First-principles data

When CrB-type YSi (uniaxially strained by -4.5% along [010]) is calculated with r2SCAN meta-GGA, the lattice constant a is 4.337 Å, the lattice constant b is 10.09 Å, the lattice constant c is 3.848 Å, the density is 4.615 g/cm³, the mean distance to the nearest neighbour is 2.667 Å and the shortest distance from Y to its first shell of neighbours is 2.865 Å. As measured, YSi (Cmcm) has a = 4.25 Å (on the paper's own axes). As measured, unstrained YSi (BCr type, Cmcm) has a density of 4.54 g/cm³.

When 1T-NbTe₂ (P3̄m1, trigonal) (pressure: 0.5 GPa) is calculated with r²SCAN+D3(BJ), the lattice constant a is 3.679 Å, the lattice constant c is 6.785 Å, the density is 7.268 g/cm³, the mean distance to the nearest neighbour is 2.792 Å, the shortest distance from Te to its first shell of neighbours is 2.792 Å and the longest distance from Te to its first shell of neighbours is 2.792 Å. Experimentally, NbTe2 (P-3m1) has a = 3.66 Å (nanostructure). Experimentally, NbTe2 (hexagonal) at ambient pressure has a density of 7.6 g/cm³ (298 K).

We ran r2SCAN meta-GGA on Pb₃TeO₄I₂ (Amm2, orthorhombic) and found that its lattice constant a is 5.729 Å, its lattice constant b is 5.749 Å, its lattice constant c is 13.82 Å, its density is 7.787 g/cm³ and its mean distance to the nearest neighbour is 2.456 Å. In experiments on Pb3TeO4I2 (tetragonal), the density is 7.73 g/cm³ (powder, X-ray density).

When Cr2AlB (P63/mmc) is calculated with r2SCAN meta-GGA, the lattice constant a is 2.869 Å, the lattice constant c is 12.61 Å, the density is 5.237 g/cm³, the mean distance to the nearest neighbour is 2.156 Å, the shortest distance from Cr to its first shell of neighbours is 2.002 Å and the longest distance from Cr to its first shell of neighbours is 2.002 Å.

When Pt3Au2 (P-3m1) (+3% biaxial strain in the (11-20) plane) is calculated with r2SCAN meta-GGA, the lattice constant a is 2.841 Å, the lattice constant c is 12.29 Å, the density is 19.47 g/cm³, the mean distance to the nearest neighbour is 2.725 Å, the shortest distance from Pt to its first shell of neighbours is 2.725 Å and the longest distance from Pt to its first shell of neighbours is 2.971 Å.

We ran HSE06 hybrid DFT on MgCu₂S₂ (P3̄m1, trigonal) and found that its lattice constant a is 3.800 Å, its lattice constant c is 6.269 Å, its density is 4.566 g/cm³ and its mean distance to the nearest neighbour is 2.438 Å.

We ran r2SCAN meta-GGA on Si₇C (P4̄m2, tetragonal) (pressure: 15 GPa) and found that its lattice constant a is 3.516 Å, its lattice constant c is 10.08 Å, its density is 2.781 g/cm³, its mean distance to the nearest neighbour is 2.135 Å, its shortest distance from C to its first shell of neighbours is 1.985 Å and its longest distance from C to its first shell of neighbours is 1.985 Å.

We ran r²SCAN+D3(BJ) on As4Se3 (R-3m) (at 3 GPa) and found that its lattice constant a is 3.730 Å, its lattice constant c is 37.08 Å, its density is 5.983 g/cm³, its mean distance to the nearest neighbour is 2.594 Å, its shortest distance from As to its first shell of neighbours is 2.510 Å and its longest distance from As to its first shell of neighbours is 2.756 Å.

We ran HSE06 hybrid DFT on Lu₂Ti₂O₇ (C2/m, monoclinic) (uniaxially strained by -1.5% along [001]) and found that its lattice constant a is 6.632 Å, its lattice constant b is 9.312 Å, its lattice constant c is 5.138 Å, its density is 5.948 g/cm³, its mean distance to the nearest neighbour is 1.886 Å and its shortest distance from Lu to its first shell of neighbours is 2.174 Å. Measurements on unstrained Lu2Ti2O7 (Fd-3m) find a density of 7290 kg/m³.

When Y₂ScInN₄ (P4mm, tetragonal) (biaxial ε_∥ = -1%, (001) plane) is calculated with r2SCAN meta-GGA, the lattice constant a is 3.345 Å, the lattice constant c is 9.511 Å, the density is 6.143 g/cm³, the mean distance to the nearest neighbour is 2.296 Å, the shortest distance from Sc to its first shell of neighbours is 2.256 Å and the longest distance from Sc to its first shell of neighbours is 2.365 Å.

When NbCo₄Al (F4̄3m, cubic) is calculated with r2SCAN meta-GGA, the lattice constant a is 6.580 Å, the density is 8.289 g/cm³, the mean distance to the nearest neighbour is 2.445 Å, the shortest distance from Co to its first shell of neighbours is 2.303 Å and the longest distance from Co to its first shell of neighbours is 2.350 Å.

When In3Ga2P3As2 (Imm2) (+1% biaxial strain in the (001) plane) is calculated with HSE06 hybrid DFT, the lattice constant a is 4.140 Å, the lattice constant b is 4.140 Å, the lattice constant c is 28.92 Å, the density is 4.868 g/cm³, the mean distance to the nearest neighbour is 2.494 Å and the shortest distance from In to its first shell of neighbours is 2.549 Å.